Calculated properties

1. TlCaP$_{3}$O$_{9}$ [P$\bar{6}$c2]: DD-r²SCANH with spin-orbit coupling computed E$_{g}$ 7.32 eV
2. wolframite-type ScNbO4 [P2/c]: DFT-r2SCAN computed E$_{g}$ 3.98 eV; vs experimental value: optical gap = 4.8 eV (from a fit with excitons, not a Tauc plot, at room temperature, by diffuse reflectance, on a powder)
3. Sr$_{3}$Pb [Pm$\bar{3}$m]: DFT-PBE computed E$_{g}$ 0.00 eV
4. Ba$_{2}$InN [P2$_{1}$/m]: DFT-HSE06 computed E$_{g}$ 0.00 eV
5. Li$_{2}$Ce$_{4}$N$_{4}$S$_{3}$ [R3m]: DFT-HSE06 computed E$_{g}$ 2.04 eV
6. GaAl3O6 [Cm]: DFT-HSE06 computed E$_{g}$ 5.69 eV; vs experimental value: GaAl3O6 (alloy, R-3c): band gap = 7.88 eV (film, XPS energy-loss onset)
7. smithsonite (zinc(II) carbonate): DFT-HSE06 computed E$_{g}$ 5.83 eV
8. Zn$_{4}$SiTe$_{6}$ [C222]: DFT-HSE06 computed E$_{g}$ 1.99 eV
9. CH2O2 [Pna21]: DFT-r2SCAN computed E$_{g}$ 5.57 eV
10. BeGa2O4 [I-42d]: DFT-HSE06 computed E$_{g}$ 4.76 eV
11. actinium oxide iodide (AcOI) [P4/nmm]: DFT-HSE06 computed E$_{g}$ 4.81 eV
12. Cs$_{5}$TeCl$_{4}$ [I4/m]: DFT-HSE06 computed E$_{g}$ 1.83 eV
13. Rb$_{2}$PdF$_{4}$ [C2/m]: r²SCAN+rVV10 computed E$_{g}$ 2.55 eV
14. lead bromide fluoride (PbBrF) [P4/nmm]: DD-r²SCANH with spin-orbit coupling computed E$_{g}$ 3.84 eV
15. spinel magnesium scandium sulfide: DFT-HSE06 computed E$_{g}$ 2.61 eV; vs experimental value: band gap = 3.0 eV (powder, 300 K, optical)
16. Th$_{2}$AuGe$_{3}$ [Imm2]: r²SCAN+rVV10 computed E$_{g}$ 0.00 eV